Simulation summary

| crystal | space group | case | theory | result | experiment |
|---|---|---|---|---|---|
| monoclinic YIn<sub>2</sub>GaN<sub>4</sub> | Pm | - | DFT-HSE06 | calculated smallest direct gap 1.761 eV | - |
| NaHgSbSe4 | I-4 | on the lattice of NaHgSbS4 | HSE12s | calculated smallest direct gap 2.220 eV | - |
| GaAl2Sb3 | P3m1 | at 2 GPa | DFT-PBEsol | calculated smallest direct gap 0.629 eV | - |
| In3P2As | Imm2 | - | MGGAC | calculated smallest direct gap 1.471 eV | - |
| MgCdZn4O6 | Pmm2 | - | DFT-HSE06 | calculated smallest direct gap 2.168 eV | - |
| trigonal SrSnF<sub>6</sub> | P312 | - | HLE17 | calculated smallest direct gap 6.740 eV | - |
| TiPtSi | F-43m | +1% biaxial strain in the (110) plane | TASK | calculated smallest direct gap 2.116 eV | - |
| tetragonal lithium selenogallate | P-4m2 | - | DFT-r2SCAN | calculated smallest direct gap 1.803 eV | LiGaSe2 (Pna21): band gap = 3.66 eV (at 80 K, from the optical absorption edge, on a single crystal) |
| rhombohedral barium hexafluorotitanate | R-3m | +1.2% uniaxial strain along [11-20] | DFT-HSE06 | calculated smallest direct gap 6.843 eV | - |
| anatase-type ZrO2 | I41/amd | +2.4% biaxial strain in the (110) plane, other dimensions held | DFT-HSE06 | calculated smallest direct gap 5.600 eV | unstrained ZrO2 (monoclinic, P21/c): smallest direct gap = 5.3 eV (electron energy loss spectroscopy) |
| monoclinic InAl<sub>3</sub>Sb<sub>2</sub>As<sub>2</sub> | Cm | - | r2SCANh | calculated smallest direct gap 0.804 eV | - |
| tetragonal MgIn<sub>2</sub>SnAs<sub>4</sub> | I-42m | +0.5% biaxial strain in the (001) plane | GW (G0W0 from HSE06) | calculated smallest direct gap 0.985 eV | - |
| hexagonal LiSrP | P-6m2 | -2.4% biaxial strain in the (11-20) plane | DFT-HSE06 | calculated smallest direct gap 1.779 eV; energy relative to the unstrained cell 9.330 meV/atom; mean in-plane stress, positive in tension -2.916 GPa | - |
| orthorhombic yttrium sesquisulfide | Fddd | - | DFT (LDA) | calculated smallest direct gap 1.696 eV | Y2S3 (monoclinic, P21/m): band gap = 2.58 eV |
| monoclinic Ag<sub>2</sub>CdSnS<sub>3</sub>Se | Cm | - | DFT-HSE06 | calculated smallest direct gap 1.167 eV | - |
| trigonal Mg<sub>3</sub>Cd<sub>2</sub>HgS<sub>6</sub> | P3m1 | - | DFT-HSE06 | calculated smallest direct gap 2.066 eV | - |
| monoclinic Na<sub>2</sub>Ga<sub>2</sub>SSe<sub>3</sub> | C2 | - | AM05 | calculated smallest direct gap 2.045 eV | - |
| monoclinic Ga<sub>4</sub>NP<sub>2</sub>As | Cm | - | DFT-HSE06 | calculated smallest direct gap 0.457 eV | - |
| orthorhombic barium zincate | Cmcm | +2% biaxial strain in the (010) plane | rSCAN | calculated smallest direct gap 2.708 eV | - |
| tetragonal Ga<sub>2</sub>AlP<sub>3</sub> | I-4m2 | at 3 GPa | DFT-HSE06 | calculated smallest direct gap 2.506 eV | - |
| tetragonal Cs<sub>2</sub>CdZrO<sub>4</sub> | I-4 | - | DFT-PBEsol | calculated smallest direct gap 3.131 eV | - |
| orthorhombic Zn<sub>3</sub>Se<sub>2</sub>Te | Imm2 | - | B3LYP | calculated smallest direct gap 2.011 eV; shear modulus (Hill average) 27.05 GPa; Young's modulus (Hill average) 68.83 GPa; Poisson's ratio (Hill average) 0.272; longitudinal speed of sound in a polycrystal 4.117 km/s; transverse speed of sound in a polycrystal 2.304 km/s | - |
| In3Ga5P2As6 | R3m | at 1 GPa | r2SCAN+D4 | calculated smallest direct gap 0.426 eV | - |
| monoclinic PbBrI | P2<sub>1</sub>/m | +2% biaxial strain in the (100) plane | DSH | calculated smallest direct gap 3.871 eV | - |